[r²SCAN+D3(BJ)] YTaSe5S (space group No. 6): crystal density = 6.221 g/cc, nearest-neighbor distance averaged over all atoms = 2.495 Å, cell length a = 5.363 Å, cell length b = 3.659 Å, c = 9.548 Å, lattice angle β of the conventional cell = 96.98 degrees
[PBEsol] HfSnGeSiO8 (space group No. 5): crystal density = 7.264 g/cc, nearest-neighbor distance averaged over all atoms = 1.786 Å, average distance from Sn to its 4 nearest neighbors = 2.073 Å, average distance from Hf to its 4 nearest neighbors = 2.117 Å
[PBE] Na4TaSb3O12 (space group P-1): crystal density = 5.804 g/cc, nearest-neighbor distance averaged over all atoms = 2.068 Å, cell length a = 5.485 Å, cell length b = 5.548 Å, c = 7.805 Å, average distance from Ta to its 6 nearest neighbors = 1.994 Å
[PBE] SbTaO4 (space group No. 52): crystal density = 7.181 g/cc, nearest-neighbor distance averaged over all atoms = 1.974 Å, cell length a = 5.632 Å, cell length b = 11.99 Å, c = 5.023 Å, average distance from Sb to its 2 nearest neighbors = 2.049 Å [experimental value: a = 5.542, b = 11.78, c = 4.916 Å (diffraction, on the paper's own axes); SbTaO4 (stibiotantalite, Pna21): density = 7.5 g/cm³]
[PBEsol] HfZrTi2O8 (space group Cm): crystal density = 5.358 g/cc, nearest-neighbor distance averaged over all atoms = 1.948 Å, cell length a = 10.84 Å, cell length b = 3.915 Å, c = 7.699 Å, lattice angle β of the conventional cell = 110.5 degrees
[PBE] Zn4Te3S (space group No. 215): crystal density = 5.208 g/cc, nearest-neighbor distance averaged over all atoms = 2.515 Å, cell length a = 5.997 Å, average distance from Te to its 4 nearest neighbors = 2.657 Å, average distance from S to its 4 nearest neighbors = 2.430 Å
[PBE] Be2Zn3SeSTe3 (space group No. 6): crystal density = 4.942 g/cc, nearest-neighbor distance averaged over all atoms = 2.385 Å, cell length a = 7.039 Å, cell length b = 4.076 Å, c = 16.75 Å, lattice angle β of the conventional cell = 98.00 degrees
[PBE] MnSnO3 (space group R3c) (remark: not the ground state): crystal density = 6.020 g/cc, nearest-neighbor distance averaged over all atoms = 2.086 Å, cell length a = 5.440 Å, c = 14.31 Å, average distance from Sn to its 6 nearest neighbors = 2.121 Å
[PBEsol] VPd3Ni2SiGe2 (space group No. 6): crystal density = 9.010 g/cc, nearest-neighbor distance averaged over all atoms = 2.392 Å, cell length a = 6.139 Å, cell length b = 3.577 Å, c = 6.272 Å, lattice angle β of the conventional cell = 117.8 degrees
[LDA] SiC3 (space group No. 42): crystal density = 3.230 g/cc, nearest-neighbor distance averaged over all atoms = 1.641 Å, cell length a = 2.749 Å, cell length b = 6.716 Å, c = 7.141 Å, average distance from Si to its 4 nearest neighbors = 1.857 Å
[PBEsol] chalcopyrite AgAlS2: crystal density = 3.983 g/cc, nearest-neighbor distance averaged over all atoms = 2.327 Å, cell length a = 5.632 Å, c = 10.46 Å, average distance from S to its 4 nearest neighbors = 2.388 Å [experimental value: density = 3.94 g/cm³ (chalcopyrite), a = 5.707, c = 10.28 Å (chalcopyrite, 298 K)]
[PBE] CaIrS2O (space group No. 63): crystal density = 6.240 g/cc, nearest-neighbor distance averaged over all atoms = 2.277 Å, cell length a = 3.631 Å, cell length b = 11.36 Å, c = 8.060 Å, average distance from O to its 2 nearest neighbors = 2.194 Å
[PBE] CSi3 (space group No. 10): crystal density = 2.639 g/cc, nearest-neighbor distance averaged over all atoms = 1.959 Å, cell length a = 5.847 Å, cell length b = 3.408 Å, c = 6.082 Å, lattice angle β of the conventional cell = 91.72 degrees
[PBE] Cd4Te3Se (space group No. 186): crystal density = 5.474 g/cc, nearest-neighbor distance averaged over all atoms = 2.759 Å, cell length a = 9.205 Å, c = 7.536 Å, average distance from Te to its 4 nearest neighbors = 2.861 Å, average distance from Se to its 4 nearest neighbors = 2.707 Å
[PBE] Ti3Co3Si2Ge (space group No. 174): crystal density = 6.269 g/cc, nearest-neighbor distance averaged over all atoms = 2.421 Å, cell length a = 6.094 Å, c = 3.699 Å, average distance from Ge to its 9 nearest neighbors = 2.543 Å, average distance from Si to its 9 nearest neighbors = 2.466 Å
[PBEsol] Sr2ZrTiO6 (space group No. 83): crystal density = 5.309 g/cc, nearest-neighbor distance averaged over all atoms = 2.110 Å, cell length a = 5.613 Å, c = 4.074 Å, average distance from Ti to its 6 nearest neighbors = 1.978 Å, average distance from Zr to its 6 nearest neighbors = 2.064 Å
[PBEsol] Cs2PbSnIBr5 (space group Pmmm): crystal density = 4.556 g/cc, nearest-neighbor distance averaged over all atoms = 3.133 Å, cell length a = 5.801 Å, cell length b = 6.046 Å, c = 11.62 Å, average distance from Br to its 2 nearest neighbors = 2.927 Å
[rVV10] Sn2W2S4TeSe3 (space group P3m1): crystal density = 6.614 g/cc, nearest-neighbor distance averaged over all atoms = 2.614 Å, cell length a = 3.535 Å, c = 25.47 Å, average distance from Se to its 3 nearest neighbors = 2.713 Å, average distance from Te to its 3 nearest neighbors = 2.781 Å
[r2SCAN] YSc3HfZrO10 (space group No. 8): crystal density = 4.837 g/cc, nearest-neighbor distance averaged over all atoms = 2.063 Å, cell length a = 10.65 Å, cell length b = 3.982 Å, c = 10.58 Å, lattice angle β of the conventional cell = 90.79 degrees
[r2SCAN] Ga4PN3 (space group No. 8): crystal density = 5.290 g/cc, nearest-neighbor distance averaged over all atoms = 1.834 Å, cell length a = 11.58 Å, cell length b = 3.337 Å, c = 5.802 Å, lattice angle β of the conventional cell = 99.80 degrees
[PBE] InW3 (space group No. 225): crystal density = 16.14 g/cc, nearest-neighbor distance averaged over all atoms = 2.813 Å, cell length a = 6.497 Å, average distance from W to its 8 nearest neighbors = 2.813 Å, average distance from In to its 8 nearest neighbors = 2.813 Å
[PBE] HfScN2 (space group No. 123): crystal density = 9.033 g/cc, nearest-neighbor distance averaged over all atoms = 2.256 Å, average distance from Hf to its 6 nearest neighbors = 2.261 Å, average distance from Sc to its 6 nearest neighbors = 2.261 Å
[LDA] Zn4Se3S (space group P-43m): crystal density = 5.268 g/cc, nearest-neighbor distance averaged over all atoms = 2.354 Å, cell length a = 5.509 Å, average distance from S to its 4 nearest neighbors = 2.322 Å, average distance from Se to its 4 nearest neighbors = 2.408 Å
[LDA] SiSe2 (space group No. 43): crystal density = 3.969 g/cc, nearest-neighbor distance averaged over all atoms = 2.276 Å, cell length a = 11.89 Å, cell length b = 22.75 Å, c = 6.907 Å, average distance from Si to its 4 nearest neighbors = 2.281 Å [experimental value: SiSe2 (phase not stated): density = 3.665 g/cm³]